| Crystal | Symmetry | Case | expt. | Method | Remark | Result |
|---|---|---|---|---|---|---|
| (001)-oriented NiAu6Cu5 surface | Immm, No. 71 | 6.0 Å film | - | r2SCAN | - | work function Φ 4.9 eV |
| Co2AuSn4 | R-3m | - | - | PBEsol+DMFT | - | maximum dynamically screened moment of a d shell in the paramagnetic state 0.127 μ_B; max. d-shell μ_inst 1.346 μ_B; quasiparticle mass enhancement 1.271 |
| (0001)-oriented hexagonal YH3O3 surface | - | 3.5 Å film | - | SCAN | - | electron affinity 1.0 eV |
| RuCo3 | P-6m2, No. 187 | neutral ruthenium on the cobalt site (next to 9 Co and 3 Ru), 36-atom cell | - | BEEF-vdW | - | average DOS within approximately ±0.4 eV of the Fermi level 1.169 states/eV per atom; spin polarization near the Fermi level -20.36 %; total spin magnetic moment of the cell 37.66 μ_B; largest local spin magnetic moment μ_spin 1.701 μ_B |
| BaZn5 | Cmcm, No. 63 | cadmium atom occupying a zinc lattice site (site 2 of 3), 1 in 20 | - | HISS | - | average DOS within approximately ±0.4 eV of the Fermi level 0.336 states/eV per atom |
| In3Ga5P6As2 | R3m, No. 160 | neutral indium vacancy (site 2 of 3), 48-atom cell | - | PBEsol | doubtful | total spin magnetic moment of the cell 0.246 μ_B; largest local spin magnetic moment μ_spin 0.062 μ_B |
| rutile NiF2 | P4_2/mnm, No. 136 | antimony atom occupying a nickel lattice site, 1 in 8 | - | RS-DDH | doubtful: the k-mesh, or the interpolation on it, may be too coarse | calculated HOMO-LUMO energy gap ΔEHL 0.666 eV |
| (311)-oriented Pt surface | - | 7.1 Å film | Pt (Fm-3m): mean surface energy = 2.28 J/m² (solid at melting point) | MEAM (force field) | - | surface energy σ 2.1 J/m2 |
| YFeGe | I4/mmm | (100) surface, 8.0 Å film | - | r2SCAN | - | magnetic moment 0.6 μB per atom |
| Ba8Bi5Se | I-4, No. 82 | neutral bismuth vacancy (site 1 of 2), 28-atom cell, from the pure elements | - | PET-OMAD-S (machine-learned potential) | - | E_form 1.0 eV |
| (100)-oriented Pt2AuGa2 surface | P4/mbm, No. 127 | 11.1 Å film | - | r²SCAN+D3(BJ)-ATM | - | work function Φ 4.9 eV |
| (11-20)-oriented AgAuCuSn surface | P3m1, No. 156 | 4.2 Å film | - | PBEsol | - | ⟨dNN⟩ 2.565 Å; distance between the top and bottom atomic planes of the slab 2.410 Å; minimum interatomic distance 2.542 Å |
| AcCd2BiO6 | R3, No. 146 | nitrogen atom occupying an oxygen lattice site (site 1 of 2), 1 in 18 | - | r²SCAN+D3(BJ) | - | total spin magnetic moment of the cell 1 μ_B; largest local spin magnetic moment μ_spin 0.761 μ_B |
| X1-Lu2SiO5 | - | - | a = 8.987, b = 6.706, c = 6.595 Å (X-ray diffraction, on the paper's own axes) | HSE06 | - | unit-cell parameter a 9.094 Å; unit-cell edge length b 6.630 Å; c 6.656 Å; β (conventional cell) 101.2 deg |
| (110)-oriented Zn2OS surface | I-42d, No. 122 | 5.2 Å film | - | PBEsol | - | calculated smallest valence-to-conduction band gap at the same k-point 1.972 eV |
| FeBiO4 | Cmmm, No. 65 | neutral oxygen vacancy (4-fold site), 24-atom cell | - | HSE12 | - | largest local spin magnetic moment μ_spin 4.236 μ_B |